Poisson's ratio, by material and method

stannite-type Cu2CoSnSe4. Calculations give 0.32 with r2SCAN. Measurements give 0.3 (stannite, ceramic, 300 K, ultrasonic).

β-Al2TiO5. Calculations give 0.282 with PBEsol, 0.277 with MACE-MPA-0 (machine-learned potential), 0.28 with r2SCAN, 0.28 with HSE06 and 0.294 with SevenNet-0 (machine-learned potential). Measurements give 0.2.

orthorhombic Mo2C. Calculations give 0.28 with r2SCAN. Experiment gives 0.264 (ultrasonic pulse-echo).

Ruddlesden-Popper SrSm2Al2O7. Calculations give 0.261 with PBEsol, 0.251 with MACE-MPA-0 (machine-learned potential) and 0.25 with r2SCAN. Experiment gives 0.223 (polycrystal, sound velocity).

chalcopyrite CdGeAs2 (I-42d). Calculations give 0.277 with HSE06, 0.291 with LDA, 0.296 with PBEsol, 0.276 with PBE0 and 0.284 with r2SCAN. In the lab it is 0.32 and 0.315.

α-cristobalite SiO2 (P41212). Calculations give -0.225 with HSE06, -0.211 with non-SCC DFTB (tight binding), -0.23 with PBEsol, -0.274 with PET-OMAD-S (machine-learned potential) and -0.237 with r2SCAN. In the lab it is -0.16 (α-cristobalite, average over directions).

alpha-Al2O3 (R-3c). Calculations give 0.235 with r2SCAN, 0.238 with PBE, 0.238 with PBE0, 0.238 with HSE06 and 0.239 with PBEsol. In the lab it is 0.22 (α (corundum), 293 K) and 0.23.

zinc-blende InSb (F-43m). Calculations give 0.293 with PBEsol, 0.277 with PBE, 0.271 with HSE06, 0.272 with PBE0 and 0.279 with r2SCAN. Experiment gives 0.298 (isotropic average of measured elastic constants) and 0.27 (sphalerite).

fluorapatite (Ca5(PO4)3F). Calculations give 0.293 with PBE0, 0.295 with AM05, 0.285 with revTPSS, 0.293 with HSE06 and 0.296 with r2SCAN. Measurements give 0.27 (fluorapatite, isotropic polycrystal average) and 0.28 (apatite, powder, natural mineral, isotropic compact, extrapolated from high pressure to full density, ultrasonic wave propagation).

hcp Co. Calculations give 0.338 with r2SCAN, 0.292 with LDA, 0.29 with PBE, 0.294 with EAM (force field) and 0.288 with PBEsol. Experiment gives 0.32 (α (hexagonal)) and 0.31 (polycrystal, 295 K).

Sr(NO3)2 (Pa-3). Calculations give 0.34 with PBE0, 0.341 with HSE06, 0.33 with PBEsol, 0.338 with PBE and 0.331 with r2SCAN. Measurements give 0.347 (293 K, Hill average of single-crystal elastic constants) and 0.302 (298 K, Hill average of single-crystal elastic constants).

BeAl2O4 (Pnma). Calculations give 0.222 with BLYP, 0.216 with revPBE+D3, 0.223 with PBEsol, 0.221 with HSE06 and 0.219 with vdW-DF3-opt2. Experiment gives 0.3.

LaB6 (Pm-3m). Calculations give 0.203 with PBEsol, 0.21 with PBE0, 0.2 with LDA, 0.196 with vdW-DF2 and 0.191 with r2SCAN. In the lab it is 0.2.

wurtzite CdS. Calculations give 0.355 with PBE, 0.372 with r2SCAN, 0.36 with PBE0, 0.377 with LDA+U and 0.371 with PBEsol. Experiment gives 0.38 and 0.364 (isotropic average of measured elastic constants).

SnS (Pnma). Calculations give 0.236 with PBEsol, 0.242 with PET-MAD-S 1.6 (machine-learned potential) and 0.244 with LDA. Measurements give 0.251 (polycrystal, 97% dense, ultrasonic longitudinal and transverse speeds).

AlB2-type TiB2 (P6/mmm). Calculations give 0.114 with HSE06, 0.125 with LDA, 0.121 with PBE0, 0.117 with r2SCAN and 0.119 with PBEsol. Measurements give 0.11 (ceramic, hot pressed), 0.1063 and 0.1144 (ceramic, hot pressed, 98.9% TiB2, 1% void fraction).